First-principles data

Crystal	Space group	Theory	Remark	Result	experiment
Ti3C2N	Immm, No. 71	r2SCAN+DMFT at 600 K with a fixed double counting	-	magnetic ions' share of the states at the poorer edge of the gap by DMFT, taken as 0 if there is no gap or a wide band sets it 0.00 %	-
CuCrTeO6	Pnn2, No. 34	r²SCAN	-	density 6.09 g/cm³; energy above competing phases 19 meV/atom; cohesive energy 4.31 eV/atom	-
Cs2BeO2	P21/c	r²SCAN	-	magnetic moment 0.00 μB per atom	-
SrCd2P2 (strontium cadmium phosphide)	P-3m1, No. 164	HSE	-	calculated band gap 1.48 eV	band gap 1.29 eV (a direct gap, at 298 K, by photoluminescence, on a powder)
LaMnSi2 (lanthanum manganese silicide)	Cmcm, No. 63	r²SCAN	-	magnetic moment 0.00 μB per atom	saturation moment per atom 0.45 μB (powder, 4.2 K, magnetisation extrapolated to infinite field)
SrReO4 (strontium rhenium oxide)	I4_1/a, No. 88	r²SCAN	-	density 6.31 g/cm³; energy above competing phases 5 meV/atom; cohesive energy 5.82 eV/atom	-
Sr9Cu2Zn4O14 (strontium copper zinc oxide)	C2/m, No. 12	HSE	-	volume 15.4 Å³ per atom	volume 15.44 Å³/atom (diffraction)
Y3HfN4 (yttrium hafnium nitride)	C2/m, No. 12	r²SCAN	-	magnetic moment 0.00 μB per atom	-
LiNbO3-type manganese titanate (10-14) surface	-	r2SCAN+U	may be polar	surface energy 1.73 J/m²	-
tenorite (cupric oxide)	-	r2SCAN+U	-	bulk modulus 112 GPa	-
warwickite-type MgFeO(BO3)	-	r2SCAN+U	-	largest atomic moment 3.97 μB; magnetisation 0.00 T; lead of parallel spins over the best other order -19 meV per magnetic atom	-
Cu6Mn9O20 (copper manganese oxide)	Cm, No. 8	r2SCAN+U+rVV10	the magnetic order is undecided	magnetic moment 0.83 μB per atom	-